Computed values

With PBE+D3(BJ), we obtain for tetragonal ZnSnO2 [P4mm] (remark: doubtful) a mean electron effective mass of 0.32 m_e.

Calculations on hexagonal LaRu3Si2 [P6/mmm] ((10-10) plane strained biaxially by -1%) with GGA-PBEsol yield a density of states within about 0.2 eV of the Fermi level of 0.879 states/eV per atom, an energy relative to the unstrained cell of 3.037 meV/atom and a mean in-plane stress, positive in tension of -3.149 GPa.

With LDA, we obtain for BaAl4Si3 [P4/mmm] (on the lattice of BaMg4Si3) a density of states within about 0.2 eV of the Fermi level of 0.363 states/eV per atom.

With GGA-PBE, we obtain for rhombohedral titanium aluminide [R-3m] a density of states within about 0.2 eV of the Fermi level of 1.117 states/eV per atom, a mean Fermi velocity of 2.856 10⁵ m/s and an energy relative to the P-6m2 structure of 63.22 meV/atom.

With GFN1-xTB (tight binding), we obtain for trigonal Si3Ge2Sn [P3m1] ((0001) plane strained biaxially by +1%) (remark: without LO-TO splitting) a highest zone-center phonon frequency of 449 cm-1.

With HSE06@PBE, we obtain for tetragonal Ba2HfZrO6 [P4/mmm] ([001] axis strained uniaxially by +1.5%) a calculated band gap of 5.13 eV.

Calculations on tetragonal B2PAs [P-4m2] with LDA yield an elastic constant C33 of 306.5 GPa, an elastic constant C44 of 164.8 GPa, a Poisson's ratio (Hill average) of 0.145, a Vickers hardness (empirical estimate) of 21.68 GPa, a longitudinal speed of sound in a polycrystal of 9.038 km/s and a transverse speed of sound in a polycrystal of 5.825 km/s.

Calculations on a 2D sheet of aluminum monoselenide (uniaxial ε = +1.5% along the shortest lattice translation) with LDA yield a hole mass (harmonic mean over directions) of 0.722 m_e, an energy relative to the unstrained cell of 1.435 meV/atom and a uniaxial stress, positive in tension of 0.641 N/m.

With MACE-MPA-0+D3(BJ) (machine-learned potential), we obtain for monoclinic HZO [P21/c] a volume of 12.9 Å³/atom.

With GFN1-xTB (tight binding), we obtain for trigonal Ga2PAs [P3m1] (at the lattice parameters of In2PAs) a lowest optical phonon at the zone centre (negative if imaginary) of 47.94 cm⁻¹.

With GGA-PBEsol, we obtain for orthorhombic Y2Sc3Al2InN8 [Pmm2] a calculated band gap of 0.61 eV.

With SCAN, we obtain for tetragonal Sr2ZrTiO6 [P4mm] a formation energy of -3.57 eV/atom.

With PET-OMat-S (machine-learned potential), we obtain for tetragonal Hf5CN4 [I4/mmm] (-4.5% uniaxial deformation along [110], cell otherwise fixed) an energy relative to the unstrained cell of 47.66 meV/atom and a uniaxial stress, positive in tension of -31.57 GPa.

Calculations on tetragonal SrCaGa2H2F8 [I4/mmm] ((100) plane strained biaxially by -1%) with GGA-PBEsol yield a calculated smallest direct gap of 4.625 eV.

With MACE-MPA-0 (machine-learned potential), we obtain for tetragonal silicon dioxide [I4/mmm] a volume of 17.8 Å³/atom. When SiO2 (P3121) is measured, the volume is 12.58 Å³/atom (diffraction).

Calculations on monoclinic GeSiN2O [Cc] ((001) plane strained biaxially by -1.5%) with PET-OMAD-S (machine-learned potential) yield a volume of 12.5 Å³/atom.